DFT results

| crystal | symmetry | system | method | volume [Å³/atom] | experiment |
|---|---|---|---|---|---|
| Ruddlesden–Popper Sr3Ti2O7 | - | -0.75% biaxial strain parallel to (100) | r²SCAN | 12.8 | unstrained Sr3Ti2O7 (I4/mmm): volume 12.92 Å³/atom (diffraction) |
| Cd2Ga2Sn3 | No. 2 | P-1 ordering, 50% unlike pairs | r²SCAN | 24.3 | - |
| HfNb3O8 | No. 166 | +1% biaxial strain parallel to (0001) | r²SCAN | 10.4 | - |
| WNi7 | No. 187 | uniaxial strain ε = -3% along [1-100] | EAM (force field) | 11.5 | - |
| TaV5Rh2 | No. 115 | -1% biaxial strain parallel to (001) | r²SCAN | 13.9 | - |
| Mo3Pt2Cu3 | No. 155 | - | MS1 | 14.3 | - |
| La4Cu4O4SSe3 | No. 99 | - | PET-MAD-S 1.6 (machine-learned potential) | 17.7 | - |
| Pd2CuSn4 | No. 166 | - | PET-MAD-S 1.6 (machine-learned potential) | 20.9 | - |
| RbICl6 | No. 166 | - | LAK | 29.8 | - |
| Pb4ZnTe5 | No. 12 | - | r²SCAN | 32.9 | - |
| C3H3BrN2S3 | P21/m | - | r2SCAN+D3(BJ) | 16.3 | - |
| SiSn | No. 216 | - | GFN1-xTB (tight binding) | 27.4 | - |
| CuInGeS4 | No. 82 | - | r²SCAN | 22.4 | - |
| Ta4Mo3 | C2/m | - | SOGGA11 | 17.1 | - |
| Sn4H8N2S2 | No. 15 | - | r2SCAN+rVV10 | 16.3 | - |
| Ni2Se3S | No. 12 | C2/m ordering, 29% unlike pairs | rev-vdW-DF2 | 17.2 | - |
| SrAg6As2 | No. 123 | P = 3 GPa | PBEsol | 18.7 | - |
| Au4InSb3 | No. 65 | - | MACE-MPA-0 (machine-learned potential) | 23.9 | - |
| Pu2C3-type Y2C3 | - | P = 4 GPa | PET-OMat-S (machine-learned potential) | 13.6 | - |
| CH3Cl3Sn | No. 62 | - | PET-MAD-S 1.6+D3(BJ) (machine-learned potential) | 19.3 | volume 20.38 Å³/atom (293 K, diffraction) |
| CaIr2In2 | No. 139 | Fmmm input geometry | PBEsol | 21.2 | - |
| ZrNi2Cu3 | No. 191 | - | r²SCAN | 13.1 | - |
| U3O8 | No. 65 | C222 starting geometry | rVV10+U | 15.9 | U3O8 (C222): volume 15.08 Å³/atom (diffraction) |
| Ti2CSi | No. 194 | - | vdW-DF-cx | 12.7 | - |